| compound | symmetry | case | method | remark | result | experiment |
|---|---|---|---|---|---|---|
| Ba2CuO4 | I4/mmm | - | HSE06 | - | N(E) within ~0.2 eV of EF 0.117 states/eV per atom | - |
| Y2CuSe (100) | Cmcm | 7.7 Å thick layer | LDA | doubtful: it includes the strain energy of another functional's geometry | E_surf 1.42 J/m2 | - |
| CdZn3Se2Te2 | Cm | - | PBEsol | - | harmonic average of the effective mass of holes over crystal directions 0.212 m_0; G_Hill 21.68 GPa; modulus of elasticity (Hill average) 57.27 GPa; Poisson's ratio from the Hill-averaged bulk and shear moduli 0.321; longitudinal sound speed in the polycrystalline material 3.813 km s⁻¹ | - |
| Ni3Sn | P6_3/mmc | Ta-for-Ni substitution (Ta_Ni), 1 of 18 replaced | PBEsol | - | substitution energy E_sub 0.43 eV | - |
| InS | P-1 | - | r²SCAN+D3(BJ) | - | V/N 23.7 Å³ per atom | InS (Pnnm): volume 23.29 Å³/atom (diffraction) |
| In2PAs | Cm | neutral vacant In site (Va_In) (site 2 of 8), 32-atom supercell, elemental reference states | r²SCAN | - | defect formation energy 4.59 eV | - |
| Rb2ZnTe2 | Ibam | Se substituting for Te, 1 in 12 | HSE06 | - | calculated widest DOS gap near the Fermi level EF 2.846 eV; calculated gap between the highest occupied and lowest unoccupied levels 2.846 eV | - |
| ScHfRuCo | P4mm | - | PBEsol | - | K0 163 GPa | - |
| Ti3Au4 | I4/mmm | - | PBEsol | - | net spin moment 0.04 Bohr magnetons per atom | - |
| HfRh4Zn2Si | P4/mmm | As-for-Si substitution (As_Si), 1 of 4 replaced | HSE06 | - | N(E) within ~0.4 eV of EF 0.193 states/eV per atom | - |
| Be2Zr (10-11) | P6/mmm | 9.2 Å thick layer | HSE06 | - | N(E) within ~0.2 eV of EF 0.432 states/eV per atom | - |
| Ba2Au5As3 | C222 | Pb-for-Au substitution (Pb_Au) (site 4 of 4), 1 of 15 replaced | optB88-vdW | doubtful: it includes the strain energy of another functional's geometry | substitution energy E_sub 0.60 eV | - |
| FeCoPt | P-6m2 | - | PBEsol | - | N(E) within ~0.2 eV of EF 0.658 states/eV per atom; mean Fermi velocity ⟨vF⟩ 3.290 10⁵ m/s; degree of spin polarisation around EF -56.43 %; G_Hill 103.8 GPa; modulus of elasticity (Hill average) 271.2 GPa; elastic constant C11 404.6 GPa | - |
| Ag4HgGe2S7 | Cc | Cu substituting for Ag (site 2 of 4), 1 in 8 | r²SCAN | - | substitution energy E_sub -0.27 eV | - |
| In3Al3PAs5 | Pm | Si-for-As substitution (Si_As) (site 3 of 5), 1 of 10 replaced | GAM | doubtful: the moment doesn't fit the electron count, so bands are partly filled on this k-mesh | total spin moment per cell 0.554 μB; largest local magnetic moment (spin contribution) 0.077 μB | - |
| SiC2N4 | Pn-3m | - | evGW@r²SCAN | doubtful: the step to a band edge, which was taken from another method's bands, may not hold here | calculated band gap 7.01 eV | - |